crystal  symmetry  system  method  V/N [Å³/atom]  observed
Ba2TeH2  P-3m1, no. 164  pressurized to 8 GPa  r2SCAN meta-GGA  25.0  -
Ti5In  P-62m, no. 189  -  GGA-PBEsol  17.3  -
Mg3CaO4  Pmmm  -  SevenNet-0 (machine-learned potential)  10.8  -
Cd3Zn2Te5  I-4m2, no. 119  -  r2SCAN+rVV10  31.9  -
Mg2Y3Ag  P4/mmm  -  GGA-PBEsol  25.2  -
La4NAsSb2  P2/m  -  HISS+SOC  29.2  -
TiIrRhIn  I-4m2, no. 119  -  HSE06 hybrid DFT  15.4  -
Mo3IrCuAl3  P3m1, no. 156  -  r2SCAN meta-GGA  15.6  -
SrZn3  R-3m  -  r2SCAN meta-GGA  22.5  -
ScZrZn  P4/nmm  -  DFT-LDA  19.1  -
Sr2MoWO6  P-1  -  HSE06 hybrid DFT  12.5  -
Hg2STe  R3m, no. 160  -  GGA-PBEsol  29.8  -
SnGe4Si  Imm2, no. 44  pressurized to 3 GPa  SevenNet-l3i5 (machine-learned potential)  23.8  -
In4AlAsSb4  R3m, no. 160  -  SOGGA  31.9  -
Al4TeSeS2  R3m, no. 160  -  vdW-DF3-opt2  24.8  -
MoPt2-type VPt2  Immm  -  HSE06 hybrid DFT  14.2  volume 14.39 Å³/atom (diffraction)
Au3GeS4  I-42m  -  GGA-PBEsol  21.3  -
HfCuGa  P-6m2, no. 187  -  SevenNet-l3i5 (machine-learned potential)  16.4  -
Sc2AgGa  Fm-3m, no. 225  -  PET-MAD-S 1.6 (machine-learned potential)  19.3  -
NaO2Cl  C2/c, no. 15  -  r2SCAN meta-GGA  14.7  -
CsK3H3Br  Pmmm, no. 47  -  r2SCAN meta-GGA  29.5  -
Cd3Ir2Ag  P4/mmm, no. 123  -  r2SCAN meta-GGA  17.1  -
CaAl2S4  Cccm, no. 66  -  PET-OMat-S (machine-learned potential)  22.4  -
Cs2Rb3LiF6  C2, no. 5  -  DFT-LDA  19.7  -
In2GaAlSb3As  P1  +1% biaxial strain in the (001) plane  HSE06 hybrid DFT  30.5  -
Ta2AlC  R-3m, no. 166  -  DFT-LDA  14.1  -
CsCdP  P-6m2  -  r2SCAN meta-GGA  32.8  -
HgPb4S5  R-3m, no. 166  -  PBE0  25.3  -
Cs2SrF4  I4/mmm, no. 139  -  GGA-PBEsol  23.4  -
IrPb2  Fm-3m, no. 225  -  PET-MAD-S 1.6 (machine-learned potential)  24.4  -
Sc2Au2CuAg  I4/mmm, no. 139  -  HSE06 hybrid DFT  17.7  -
NbOIBr2  C2  -  SevenNet-l3i5+D3(BJ) (machine-learned potential)  27.7  -